Computed values

Calculations on cubic BaFeO3 (Pm-3m) with HISS yield a calculated bandgap energy of 0.00 eV.

With PBEsol, we obtain for Zr2PdN (R3m) (lattice parameters set to Ti2PdN values) an intrinsic resistivity at 300 K of 14.2 uOhm cm.

Calculations on Ba2Zn4Al2SiGe (Amm2) (uniaxially strained by -2.25% along [001]) with r2SCAN yield a density of electronic states g(E) within roughly 0.2 eV on either side of the Fermi level of 0.370 states/eV per atom, an elastic strain energy of 2.376 meV per atom and a longitudinal stress in uniaxial tension (+) or compression (−) of -1.672 GPa.

Calculations on CaScCu2Ga2 (P-3m1) with PBEsol yield a lowest zone-center optical phonon frequency (negative if imaginary) of 99.06 cm^-1.

With HSE06, we obtain for Ta5TiCN5 (P3m1) a calculated bandgap energy of 0.00 eV.

With r2SCAN, we obtain for SrCaAg2Cu2Si4 (C222) (remark: doubtful: the k-mesh, or the interpolation on it, may be too coarse) a lattice parameter a of 5.989 Å and a lattice parameter c of 5.951 Å.

With r2SCAN, we obtain for Ag2CdSiSe4 (I-42m) (uniaxially strained by +1% along [001]) (remark: without LO-TO splitting) a maximum zone-center phonon frequency (no LO-TO splitting) of 408 cm^-1.

Calculations on Cs2Cd2SSe2 (C2/m) (+2% biaxial strain in the (100) plane, other dimensions held) with PBEsol yield an elastic strain energy of 3.942 meV per atom and a half-trace of the in-plane stress tensor (compression negative) of 0.901 GPa.

With HSE06, we obtain for La2Mn2O3Te2 (I4/mmm) (-2.4% biaxial strain in (100), no Poisson relaxation) a nearest-neighbor distance averaged over all atoms of 2.381 Å, a shortest La–X distance (X in the first shell) of 2.357 Å and a d_max from La to its first coordination shell of 2.390 Å.

With PBEsol, we obtain for Ni2AuZn3 (P4/mmm) a bulk modulus B of 158 GPa.

With MACE-MPA-0 (machine-learned potential), we obtain for MgCdZn3S5 (R3m) (uniaxially strained by -1% along [1-100]) an average volume per atom of 21.9 Å^3/atom.

Calculations on L1₂-ordered Pt3Ag ([001] axis strained by +1.6%, remaining dimensions unchanged) with r2SCAN yield a lowest zone-center optical phonon frequency (negative if imaginary) of 113.2 cm^-1.

With r2SCAN, we obtain for ZnNi2Sb (Fm-3m) (lattice parameters set to MgNi2Sb values) (remark: without LO-TO splitting) a maximum zone-center phonon frequency (no LO-TO splitting) of 156 cm^-1.

Calculations on CoRh3Si8 (Pm-3m) with r2SCAN yield a bulk modulus B of 172 GPa.

Calculations on Pd3Hg (I4/mmm) (lattice parameters set to Pd3In values) with PBEsol yield a density of electronic states g(E) within roughly 0.2 eV on either side of the Fermi level of 1.034 states/eV per atom and an average band velocity magnitude at EF of 2.328 10⁵ m/s.

Calculations on LiCa4B3N6 (Im-3m) with optB88-vdW yield an average volume per atom of 12.8 Å^3/atom. In experiments on LiCa4B3N6 (Im-3m), the volume is 12.86 Å³/atom (diffraction).